Calculated properties

Within DFT (PBEsol), Ca4CdHg3Ge4 in I-42m is found to have a density of electronic states g(E) within roughly 0.4 eV on either side of the Fermi level of 0.305 states/eV per atom and a mixing enthalpy with respect to P4/nmm CaHgGe and P4/nmm CaCdGe of -2.116 meV/atom.
Within r2SCAN meta-GGA, a neutral O interstitial in SnGe11 in Pm (24-atom cell) is found to have a density of electronic states g(E) within roughly 0.4 eV on either side of the Fermi level of 0.035 states/eV per atom.
A Hg dopant on a Ga site in MAX-phase Ta2GaC (1/8 substitution) was studied in HSE06 hybrid DFT, where its density of electronic states g(E) within roughly 0.4 eV on either side of the Fermi level equals 0.298 states/eV per atom.
Neutral Sc on the Rh site (14-fold site) in Sc3Rh4Cu in R-3m, #166 (supercell size: 32 atoms) was studied in HSE06 hybrid DFT, where its density of electronic states g(E) within roughly 0.4 eV on either side of the Fermi level equals 0.331 states/eV per atom.
An In dopant on a Si site in Fe3Al2Si in P-3m1, #164 (1/9 substitution) was studied in BEEF-vdW, where its density of electronic states g(E) within roughly 0.4 eV on either side of the Fermi level equals 0.747 states/eV per atom, its spin polarization around the Fermi energy equals -38.11 %, its net spin magnetic moment per cell equals 11.43 μ_B and its largest atomic spin magnetic moment equals 1.103 μ_B.
Within r2SCAN meta-GGA, a neutral V vacancy in ScVAu4 in P4/mmm (24-atom cell) is found to have a density of electronic states g(E) within roughly 0.4 eV on either side of the Fermi level of 0.454 states/eV per atom, a spin polarization around the Fermi energy of 10.81 %, a net spin magnetic moment per cell of 6.467 μ_B and a largest atomic spin magnetic moment of 2.450 μ_B.
Within MS-PBEl, BaCaPb4 in Pnma is found to have a density of electronic states g(E) within roughly 0.4 eV on either side of the Fermi level of 0.503 states/eV per atom.
MnV2O4 in I41/amd was studied in WC (remark: not the ground state), where its density of electronic states g(E) within roughly 0.4 eV on either side of the Fermi level equals 0.749 states/eV per atom, its spin polarization around the Fermi energy equals 84.33 % and its largest atomic spin magnetic moment equals 4.450 μ_B. As measured, MnV2O4 (Fd-3m) has an ordered moment of 4.2 μB (for Mn, roughly, at 5 K, by neutron diffraction, on a powder).
Within HSE03, Sc3TiN4 in Cmmm, #65 is found to have a density of electronic states g(E) within roughly 0.4 eV on either side of the Fermi level of 0.166 states/eV per atom.
Within r2SCAN meta-GGA, ScTi2Pt9 in P4/mmm, #123 is found to have a density of electronic states g(E) within roughly 0.4 eV on either side of the Fermi level of 0.379 states/eV per atom.
Within r²SCAN+D3(BJ)+SOC, As substituting for S (site 4 of 4) in Ta2NbWS8 in Pmm2 (1 in 32) is found to have a density of electronic states g(E) within roughly 0.4 eV on either side of the Fermi level of 0.501 states/eV per atom.
Within HSE06 hybrid DFT, a Mo dopant on a Ge site in dinickel germanide in P63/mmc, #194 (25% Mo-doped) is found to have a density of electronic states g(E) within roughly 0.4 eV on either side of the Fermi level of 0.442 states/eV per atom.
Within HSE06 hybrid DFT, VTaO4 in I-4m2, #119 is found to have a density of electronic states g(E) within roughly 0.4 eV on either side of the Fermi level of 0.001 states/eV per atom and a largest atomic spin magnetic moment of 1.669 μ_B.
V6MoAl in Pm-3, #200 was studied in r²SCAN+D3(BJ)-ATM, where its density of electronic states g(E) within roughly 0.4 eV on either side of the Fermi level equals 0.983 states/eV per atom.
An As dopant on a C site (site 1 of 6) in Nb2WSi3C6 in P3m1, #156 (1/24 substitution) was studied in r2SCAN meta-GGA, where its density of electronic states g(E) within roughly 0.4 eV on either side of the Fermi level equals 0.275 states/eV per atom.
Within BEEF-vdW, a Si dopant on a Ge site in IrCoGe2 in Fm-3m, #225 (1/16 substitution) (remark: doubtful: the average over energy may be far from the value at the Fermi level itself, and can even change the other way) is found to have a density of electronic states g(E) within roughly 0.4 eV on either side of the Fermi level of 0.590 states/eV per atom and a spin polarization around the Fermi energy of -26.15 %.
La3Pd2Au3 in Cmcm, #63 was studied in DFT-LDA, where its density of electronic states g(E) within roughly 0.4 eV on either side of the Fermi level equals 0.560 states/eV per atom.
A Hf dopant on a Sb site in Cu3SbSe4 in I-42m, #121 (1/4 substitution) was studied in DFT (PBEsol), where its density of electronic states g(E) within roughly 0.4 eV on either side of the Fermi level equals 0.418 states/eV per atom.
A neutral Pd vacancy (site 1 of 5) in Pd12CuSb3 in P4/mmm, #123 (supercell size: 32 atoms) was studied in r²SCAN+SOC, where its density of electronic states g(E) within roughly 0.4 eV on either side of the Fermi level equals 0.423 states/eV per atom.
Within DFT-LDA, MoAlB4 in Immm, #71 is found to have a density of electronic states g(E) within roughly 0.4 eV on either side of the Fermi level of 0.288 states/eV per atom.
Within HISS, an O dopant on a N site in trinickel nitride in P6322, #182 (1/6 substitution) (remark: doubtful: the cell isn't fully relaxed) is found to have a density of electronic states g(E) within roughly 0.4 eV on either side of the Fermi level of 0.343 states/eV per atom.
Y2RuCoSi2 in P-4m2, #115 was studied in HSE06 hybrid DFT, where its density of electronic states g(E) within roughly 0.4 eV on either side of the Fermi level equals 0.375 states/eV per atom.
A neutral Sn vacancy in BaMn2Sn2 in I4/mmm, #139 (supercell size: 25 atoms) was studied in HSE06 hybrid DFT, where its density of electronic states g(E) within roughly 0.4 eV on either side of the Fermi level equals 0.291 states/eV per atom, its net spin magnetic moment per cell equals 0.032 μ_B and its largest atomic spin magnetic moment equals 4.301 μ_B.
Within DFT (PBEsol), a neutral Al vacancy in MnAu2Al in P63/mmc, #194 (supercell size: 32 atoms) is found to have a density of electronic states g(E) within roughly 0.4 eV on either side of the Fermi level of 0.397 states/eV per atom, a spin polarization around the Fermi energy of -13.43 %, a net spin magnetic moment per cell of 33.74 μ_B and a largest atomic spin magnetic moment of 4.124 μ_B.